compound  space group  method  volume [Å³ per atom]  expt.
Co2VGa  Fm-3m  r2SCAN  11.7  volume = 12.08 Å³/atom (diffraction)
iron gallium boride (Fe<sub>5</sub>Ga<sub>2</sub>B<sub>2</sub>)  Cmce  r2SCAN  10.8  -
Cs<sub>2</sub>SiO<sub>4</sub>H<sub>2</sub>  P-1  r2SCAN  16.3  -
intermetallic MnNi<sub>6</sub>Al  Fm-3m  r2SCAN  11.1  -
MnCo2Ga4  R-3m  r2SCAN  13.3  -
ZrSrSi<sub>2</sub>O<sub>7</sub>  P2<sub>1</sub>/c  r2SCAN  13.4  volume = 13.28 Å³/atom (295 K, diffraction)
Sr3SbBr3  Pm-3m  r2SCAN  38.0  -
BiMn<sub>2</sub>O<sub>6</sub>P  Pnma  r²SCAN+U  13.2  -
copper beryllium gallium selenide (CuBeGaSe<sub>3</sub>)  Cm  r2SCAN  20.2  -
barium chromium oxide (BaCr<sub>2</sub>O<sub>4</sub>)  Pmmn  r²SCAN+U  13.5  volume = 13.37 Å³/atom (diffraction)
tantalum cobalt silicide (Ta<sub>6</sub>Co<sub>16</sub>Si<sub>7</sub>)  Fm-3m  r2SCAN  11.9  -
BaZnBO<sub>3</sub>F  P-6  r2SCAN  13.6  volume = 13.59 Å³/atom (diffraction)